orthorhombic CaFeRhP$_{2}$ (F222), F222 ordering by r2SCAN → average DOS within approximately ±0.4 eV of the Fermi level 0.451 states/eV per atom, relative energy vs. I-4m2 ordering -28.31 meV per atom
monoclinic HfTi$_{2}$PdNi$_{3}$P$_{4}$ (Pm), -1% isotropic strain within the (001) plane by AM05 → average DOS within approximately ±0.4 eV of the Fermi level 0.377 states/eV per atom
tetragonal Rb$_{3}$NiO$_{2}$ (P4$_{2}$/mnm), uniaxial strain ∥ [110]: +0.75% by r2SCAN → average DOS within approximately ±0.4 eV of the Fermi level 0.466 states/eV per atom, electron spin polarization in an energy window around E$_{F}$ -99.94 %, largest local spin magnetic moment μ$_{spin}$ 0.799 μ_B, E$_{strained}$ − E$_{unstrained}$ 34.28 meV per atom, axial stress under uniaxial loading (tensile positive) 0.594 GPa
cubic MnIn$_{12}$ (Im-3) by MS-PBEl → average DOS within approximately ±0.4 eV of the Fermi level 0.481 states/eV per atom, electron spin polarization in an energy window around E$_{F}$ -16.37 %, largest local spin magnetic moment μ$_{spin}$ 4.044 μ_B
FeMoSe4 (P2/c) by r2SCAN → average DOS within approximately ±0.4 eV of the Fermi level 0.510 states/eV per atom
monoclinic RuInO$_{4}$ (P2$_{1}$/c), -1.5% isotropic strain within the (001) plane by r2SCAN → average DOS within approximately ±0.4 eV of the Fermi level 0.227 states/eV per atom, electron spin polarization in an energy window around E$_{F}$ 50.66 %, largest local spin magnetic moment μ$_{spin}$ 1.931 μ_B, E$_{strained}$ − E$_{unstrained}$ 4.892 meV per atom, avg. in-plane stress (+ = tension) -4.191 GPa
orthorhombic Ir$_{2}$Sn (Pnma) by r²SCAN+SOC → average DOS within approximately ±0.4 eV of the Fermi level 0.526 states/eV per atom
tetragonal Pb$_{9}$SnBi$_{2}$ (P4/mmm), lattice fixed to that of In$_{9}$SnBi$_{2}$ by r2SCAN (remark: doubtful: the k-mesh, or the interpolation on it, may be too coarse) → average DOS within approximately ±0.4 eV of the Fermi level 0.439 states/eV per atom
hexagonal LaIr$_{2}$In$_{9}$ (P6/mmm) by TM → average DOS within approximately ±0.4 eV of the Fermi level 0.420 states/eV per atom
Cu4ZnCdAl2Te8 (Amm2), +0.5% biaxial strain in the (001) plane by r2SCAN → average DOS within approximately ±0.4 eV of the Fermi level 0.480 states/eV per atom, E$_{strained}$ − E$_{unstrained}$ 0.301 meV per atom, avg. in-plane stress (+ = tension) 0.232 GPa
orthorhombic Au$_{5}$Al (Pmmn) by WC (remark: doubtful) → average DOS within approximately ±0.4 eV of the Fermi level 0.271 states/eV per atom
orthorhombic SrLaZn$_{2}$Si$_{2}$ (Pmma) by r2SCAN → average DOS within approximately ±0.4 eV of the Fermi level 0.465 states/eV per atom
ReTa4Se10 (Cm) by HSE06+D3(BJ) → average DOS within approximately ±0.4 eV of the Fermi level 0.308 states/eV per atom
orthorhombic CrRu$_{2}$MgZn (Pmmn) by HSE06 → average DOS within approximately ±0.4 eV of the Fermi level 0.299 states/eV per atom
tetragonal NaLuRhSb (P4$_{2}$22) by mBEEF → average DOS within approximately ±0.4 eV of the Fermi level 0.365 states/eV per atom
monoclinic TaTiVSnS$_{8}$ (P2/m) by SOGGA11 → average DOS within approximately ±0.4 eV of the Fermi level 0.360 states/eV per atom, electron spin polarization in an energy window around E$_{F}$ 43.73 %, largest local spin magnetic moment μ$_{spin}$ 1.364 μ_B
NiAuZn10 (Imm2) by vdW-DF3-opt1 → average DOS within approximately ±0.4 eV of the Fermi level 0.240 states/eV per atom
monoclinic HfTa$_{2}$W$_{8}$ (C2/m), +1.5% axial strain along [001] at fixed cross-section by HSE06 → average DOS within approximately ±0.4 eV of the Fermi level 0.428 states/eV per atom, E$_{strained}$ − E$_{unstrained}$ 4.801 meV per atom, axial stress under uniaxial loading (tensile positive) 6.118 GPa
trigonal Sn$_{3}$Si$_{5}$C$_{6}$Ge$_{2}$ (P3m1) by rev-vdW-DF2 → average DOS within approximately ±0.4 eV of the Fermi level 0.159 states/eV per atom
AgTiSnS4 (Imma) by PBEsol → average DOS within approximately ±0.4 eV of the Fermi level 0.324 states/eV per atom
Mn5B2 (C2/c), +3% uniaxial strain along [010] by r2SCAN → average DOS within approximately ±0.4 eV of the Fermi level 0.559 states/eV per atom, electron spin polarization in an energy window around E$_{F}$ -30.13 %, largest local spin magnetic moment μ$_{spin}$ 3.316 μ_B, E$_{strained}$ − E$_{unstrained}$ 8.642 meV per atom, axial stress under uniaxial loading (tensile positive) 6.360 GPa
rhombohedral Zr$_{7}$C$_{3}$N$_{4}$ (R-3m), uniaxial strain ∥ [11-20]: -1.5% by r2SCAN → average DOS within approximately ±0.4 eV of the Fermi level 0.257 states/eV per atom, E$_{strained}$ − E$_{unstrained}$ 3.965 meV per atom, axial stress under uniaxial loading (tensile positive) -6.593 GPa
orthorhombic FePt$_{5}$ (Cmmm), FM spin arrangement by r2SCAN → average DOS within approximately ±0.4 eV of the Fermi level 0.764 states/eV per atom, electron spin polarization in an energy window around E$_{F}$ -16.74 %, largest local spin magnetic moment μ$_{spin}$ 3.489 μ_B
orthorhombic CaNi$_{2}$Pd$_{2}$Al$_{6}$ (Amm2) by r2SCAN → average DOS within approximately ±0.4 eV of the Fermi level 0.361 states/eV per atom
trigonal In$_{3}$AsSb$_{2}$ (P-3m1), uniaxial strain ∥ [0001]: -0.8% by OFR2 → average DOS within approximately ±0.4 eV of the Fermi level 0.534 states/eV per atom
tetragonal Y$_{2}$NiPtGa$_{4}$Al$_{8}$ (I4/mmm) by PBEsol (remark: doubtful) → average DOS within approximately ±0.4 eV of the Fermi level 0.237 states/eV per atom
Li2WF6 (P-31c) by PBEsol (remark: doubtful: the average over energy may be far from the value at the Fermi level itself, and can even change the other way) → average DOS within approximately ±0.4 eV of the Fermi level 0.923 states/eV per atom
orthorhombic Nb$_{3}$WPt$_{8}$ (Immm) by vdW-DF → average DOS within approximately ±0.4 eV of the Fermi level 0.529 states/eV per atom
Cu2MnSnS4 (Aem2), on the lattice of Cu2HgSnS4 by r2SCAN → average DOS within approximately ±0.4 eV of the Fermi level 0.261 states/eV per atom, electron spin polarization in an energy window around E$_{F}$ 3.75 %, largest local spin magnetic moment μ$_{spin}$ 4.312 μ_B [measured: Cu2MnSnS4 (I-42m): ordered moment 4.28 μB (for Mn, at 2 K, by neutron diffraction, on a single crystal)]
monoclinic TlCuO (P2$_{1}$/m) by WC → average DOS within approximately ±0.4 eV of the Fermi level 0.191 states/eV per atom
orthorhombic Au$_{3}$NbTe$_{4}$ (Ima2) by r2SCAN → average DOS within approximately ±0.4 eV of the Fermi level 0.451 states/eV per atom, relative energy vs. P-43m ordering 195.4 meV per atom
TiW3S4Se4 (P3m1) by LDA → average DOS within approximately ±0.4 eV of the Fermi level 0.155 states/eV per atom